| formula | space group | system | observed | functional | remark | result |
|---|---|---|---|---|---|---|
| Sr2ZnMoO6 | Fm-3m | -1% uniaxial strain along [001] | - | PBE | - | E_strained − E_unstrained 0.654 meV/atom; uniaxial stress σ (positive in tension) -1.450 GPa |
| ordered SrHf0.5Zr0.5O3 | P4/mcc, No. 124 | - | - | PBE | doubtful: it includes the strain energy of another functional's geometry | energy relative to the ordered I4/m structure 0.169 meV/atom |
| Li2TaOsO6 | R3, No. 146 | (0001) in-plane biaxial strain of +1.2% | - | PBE | - | net magnetic moment μ 0.27 μB/atom |
| Mg2TiGeO6 | R3, No. 146 | +1.6% uniaxial strain parallel to [0001] | - | rigid-ion Morse (force field) | - | V/N 10.4 Å³ per atom |
| Co6AgNi | P-6m2 | - | - | r²SCAN | - | heat of formation 0.16 eV per atom |
| SrGaSiH | P3m1 | - | - | HSE06@PBE | - | theoretical lowest direct bandgap 1.777 eV |
| ReAg | Cmmm, No. 65 | - | - | RPBE | - | V/N 16.5 Å³ per atom |
| Ni3Ag3Sn2 | Pmm2, No. 25 | +1.6% uniaxial strain parallel to [001] | - | PBE | - | V/N 16.3 Å³ per atom |
| 1T-HfSe2 | P-3m1 | - | smallest direct gap 2.02 eV (1T, reflectivity) | HSE06@PBE | - | theoretical lowest direct bandgap 2.275 eV |
| V2Se8I | I422, No. 97 | +0.75% uniaxial strain parallel to [110] | - | RPBE | - | V/N 29.2 Å³ per atom |
| Cd2BeS2Se | Imm2, No. 44 | - | - | PET-OMAD-S (machine-learned potential) | - | V/N 21.8 Å³ per atom |
| PtNiSi2 | Pmc21 | +3% biaxial strain in the (100) plane, other dimensions held | - | PBE | - | mean NN distance 2.375 Å; shortest Si–neighbor distance in the first coordination shell 2.349 Å; maximum first-shell Si–neighbour separation r_max 2.840 Å |
| Sr2PbSnO6 | Fm-3m, No. 225 | with the lattice vectors of Sr2TiSnO6 | - | r²SCAN | - | mean NN distance 2.138 Å; average nearest-neighbor distance at the 6-coordinate Pb site 2.034 Å |
| MgCu2S2 | P-4m2, No. 115 | with the lattice vectors of MgCu2Se2 | - | PBEsol | - | theoretical electronic band gap 0.00 eV |
| CaPbTi2O6 | Pmm2 | - | - | PBEsol | doubtful | reciprocal of the direction-averaged inverse hole effective mass 1.387 m_0 |
| MgZnAsF | P3m1 | - | - | PBE+D3(BJ)-ATM | - | V/N 20.3 Å³ per atom |
| titanium monoaluminide | P-6m2, No. 187 | (0001) in-plane biaxial strain of -1% | - | LDA | - | V/N 15.4 Å³ per atom |
| ordered Ge0.5Sn0.5MoTe3 | R3, No. 146 | (0001) biaxial strain, ε∥ = -1.5%, ε⊥ = 0 | - | LDA | - | electronic density of states near the Fermi level (within about 0.2 eV) 1.278 states/eV per atom; largest local spin magnetic moment μ_spin 0.000 Bohr magnetons |
| In2WO6 | P42/mnm, No. 136 | (001) biaxial strain, ε∥ = +2%, ε⊥ = 0 | - | PET-MAD-S 1.6 (machine-learned potential) | - | E_strained − E_unstrained 11.98 meV/atom; average in-plane normal stress (+ tensile, − compressive) 7.425 GPa |
| ordered Mg0.75Zn0.25Se | P-43m, No. 215 | with the lattice vectors of ZnCd3Se4 | - | PBE | - | theoretical electronic band gap 1.79 eV |
| RuSi2 | Fm-3m, No. 225 | - | - | PBE | - | min. optical phonon freq. at Γ (imag. as negative) 248.5 cm-1 |
| Ta2O5 | I4/mmm | at 4 GPa | Ta2O5 (Pmmm) at ambient pressure: volume 12.73 Å³/atom (diffraction) | SevenNet-l3i5 (machine-learned potential) | - | V/N 18.8 Å³ per atom |
| rutile-type iridium dioxide | - | - | - | LDA | - | electronic density of states near the Fermi level (within about 0.2 eV) 0.471 states/eV per atom |
| ruthenium oxide | Pa-3, No. 205 | - | RuO2 (P42/mnm): volume 10.46 Å³/atom (diffraction) | GFN1-xTB (tight binding) | - | V/N 9.7 Å³ per atom |
| MgZnO2 | Pmn21 | at 10 GPa | - | PBEsol | - | unit-cell edge length a 3.215 Å; lattice constant b 5.491 Å; cell parameter along the c axis 5.032 Å; crystal density 4.550 g/cm3; mean NN distance 1.926 Å; shortest Zn–neighbor distance in the first coordination shell 1.934 Å |
| ordered In0.25Ga0.75Te0.25Se0.75 | P3m1, No. 156 | (0001) in-plane biaxial strain of +1% | - | MACE-MPA-0+D3(BJ) (machine-learned potential) | - | V/N 27.3 Å³ per atom |
| Li3Cu2SbO6 | C2/m, No. 12 | - | a = 5.471, b = 8.721, c = 5.387 Å (powder XRD, on the paper's own axes) | LDA | - | crystal density 5.427 g/cm3; mean NN distance 1.987 Å; unit-cell edge length a 5.434 Å; lattice constant b 8.627 Å; cell parameter along the c axis 5.279 Å; lattice angle β of the conventional cell 115.3 degrees |
| Ta5Ge3 | I4/mcm, No. 140 | - | - | PBEsol | - | electronic density of states near the Fermi level (within about 0.4 eV) 0.380 states/eV per atom |
| ordered Ge1.5Si1.5N4 | R-3m, No. 166 | +1.2% uniaxial strain parallel to [0001] | - | PBEsol | - | E_strained − E_unstrained 2.396 meV/atom; uniaxial stress σ (positive in tension) 7.260 GPa |
| LiNbO3-type nickel titanium oxide | - | - | NiTiO3 (R-3): saturation moment per atom 0.446 μB (in a saturating field, 1.5 K, pulsed-field magnetisation) | WC | - | net magnetic moment μ 0.00 μB/atom |
| Li2AgVO4 | P-6m2, No. 187 | - | - | PET-MAD-S 1.6 (machine-learned potential) | - | min. optical phonon freq. at Γ (imag. as negative) -139.3 cm-1 |
| SnCuO2 | P4mm, No. 99 | - | - | vdW-DF-cx | doubtful: it relaxed to a cell whose proportions differ from the given one's by over 8% | electronic density of states near the Fermi level (within about 0.2 eV) 0.484 states/eV per atom; average band velocity magnitude at EF 3.228 10⁵ m/s |